Calculated properties

Q: What does PET-MAD-S 1.6 (machine-learned potential) give for Cd3Se2Te4Zn3 (Pm)?
A: The shear modulus (Hill average) is 18.57 GPa, the Young's modulus (Hill average) is 48.89 GPa, the highest zone-centre vibration of the computed cell is 205.5 cm⁻¹, the Poisson's ratio (Hill average) is 0.316, the longitudinal speed of sound in a polycrystal is 3.507 km/s and the transverse speed of sound in a polycrystal is 1.819 km/s.

Task: estimate the DFT-PBEsol result for CdTiGa2 (P4/mmm).
Answer: density of states within about 0.4 eV of the Fermi level 0.387 states/eV per atom, shear modulus (Hill average) 54.40 GPa, Young's modulus (Hill average) 139.2 GPa, elastic constant C11 172.2 GPa, elastic constant C12 73.12 GPa and elastic constant C13 66.79 GPa

Q: What does PET-OMat-S (machine-learned potential) give for ordered Rb0.5K0.5BaP (P-4m2) (1:1 superlattice)?
A: The bulk modulus is 24 GPa.

Task: estimate the rev-vdW-DF2 result for Hf3Zr3Ge2N (P-31m) (2 + 2 superlattice).
Answer: density of states within about 0.4 eV of the Fermi level 0.805 states/eV per atom

Task: estimate the DFT (LDA) result for Cu3MnNi4 (P4/mmm).
Answer: volume 10 Å³/atom

Q: What does BEEF-vdW give for Al8CoFe2Mn (P4/mmm) (1:1 superlattice)?
A: The volume is 13 Å³/atom.

Q: What does PBEsol+DMFT give for Br4MnRb2 (I4/mmm) (remark: not the ground state)?
A: The largest lasting moment of a d shell in the paramagnet is 4.840 μB and the largest instantaneous moment of a d shell is 4.856 μB.

Task: estimate the DFT (LDA) result for GeIr2NbSiTi (P3m1) (1:1 superlattice).
Answer: volume 15 Å³/atom

As measured, RuO2 (P42/mnm) has a volume of 10.45 Å³/atom (diffraction).
Task: estimate the PET-OMat-S (machine-learned potential) result for RuO2 (P42/mnm).
Answer: volume 11 Å³/atom

Q: What does DFT-r2SCAN give for B2AsP (P-4m2) (1 + 1 superlattice)?
A: The calculated band gap is 1.3 eV.

Task: estimate the TM result for CaGe2NiSn (I4mm).
Answer: density of states within about 0.4 eV of the Fermi level 0.353 states/eV per atom

Task: estimate the DFT-r2SCAN result for BaGaLi2 (R-3m).
Answer: density of states within about 0.4 eV of the Fermi level 0.666 states/eV per atom